Calculations on PtCe in No. 63 with PBE yield a largest atom-resolved magnetic moment of 0.51 Bohr magnetons, a saturation magnetisation μ_0M_s of 0.14 T, a Fermi-level spin polarization magnitude of 58 % and a min(E_non-FM) − EFM of 3 meV per magnetic atom.
Calculations on PaN2 in No. 14 with r2SCAN yield a heat of formation of -1.60 eV per atom.
Calculations on W2MnO7 in No. 148 with PBE yield an atomic volume of 21.8 Å3/atom.
With PBEsol+DMFT at 600 K, paramagnetic, we obtain for NiLiO2 in No. 12 (double counting: following, kelvin: 600) a paramagnetic DMFT band gap of 0.0 eV, a correlation-induced mass enhancement calculated with DMFT of 3.6, a γ_DMFT per f.u. of 30.9 mJ/(mol K²), a maximum persistent local magnetic moment along one axis in the paramagnetic state (DMFT) of 1.1 Bohr magnetons and a largest unscreened (instantaneous) local moment along one axis within DMFT of 1.43 Bohr magnetons. When NiLiO2 (R-3m) is measured, the band gap is 0.4 eV (powder).
Calculations on Fe3Tl4Cl12 in No. 139 with r2SCAN+U+rVV10 yield a D_calc of 4.97 g cm⁻³.
With HSE06, we obtain for CsCu2Br3 in Cmcm a calculated E_gap of 3.08 eV. When it is measured, the optical gap is 3.89 eV (powder, photoluminescence excitation peak at room temperature).
Calculations on LiCa2Ge in Fm-3m with r2SCAN yield an atomic volume of 24.5 Å3/atom.
With r2SCAN, we obtain for TmMgAg4 in F-43m (remark: 4f moments left out) a total magnetic moment per atom of 0.00 μB per atom.
With r2SCAN+U, we obtain for Mn6OF11 in Amm2 a calculated lowest direct bandgap of 0.30 eV.
With r2SCAN, we obtain for CoMnAs in No. 62 a largest atom-resolved magnetic moment of 3.76 Bohr magnetons and a saturation magnetisation μ_0M_s of 1.25 T.
With r2SCAN+rVV10, we obtain for Y2Li3AsP2 in No. 166 a total magnetic moment per atom of 0.00 μB per atom.
With HSEsol, we obtain for Na2AgAs in Cmcm a heat of formation of -0.42 eV per atom.
With r2SCAN+U, we obtain for CrAl2GaO6 in No. 36 an atomic volume of 9.6 Å3/atom.
With r2SCAN+rVV10, we obtain for CrTl2NaCl6 in No. 164 a heat of formation of -1.56 eV per atom.
Calculations on RhCo in No. 221 with r2SCAN yield a largest atom-resolved magnetic moment of 2.32 Bohr magnetons, a saturation magnetisation μ_0M_s of 1.49 T, a Fermi-level spin polarization magnitude of 74 % and a min(E_non-FM) − EFM of 244 meV per magnetic atom.
With PBE, we obtain for GaNiNb in No. 216 a D_calc of 7.72 g cm⁻³, a ΔE vs. competing phases of -12 meV per atom and a cohesive energy of 5.16 eV per atom.